monoclinic titanium trisulphide (space group P2$_{1}$/m) / DD-r2SCANH / calculated largest energy gap near the Fermi level 1.086 eV / calculated ε(lowest unoccupied) − ε(highest occupied) 1.086 eV [expt.: optical gap 1.0 eV (rounded literature value)]
Ga5Al3N8 (space group R3m), B substituting for Ga (site 4 of 5), 20% B / mTASK / calculated largest energy gap near the Fermi level 3.307 eV / calculated ε(lowest unoccupied) − ε(highest occupied) 3.307 eV
Pb3SSeTe (space group C2/m), Cl incorporated on the S sublattice, 1 out of 6 / optB88-vdW / calculated largest energy gap near the Fermi level 0.420 eV / calculated ε(lowest unoccupied) − ε(highest occupied) 0.000 eV
monoclinic ordered Mg$_{0.125}$Zn$_{0.875}$O (space group C2/m), neutral oxygen monovacancy (site 1 of 4), 48-atom simulation cell / HISS / calculated largest energy gap near the Fermi level 2.482 eV / calculated ε(lowest unoccupied) − ε(highest occupied) 2.482 eV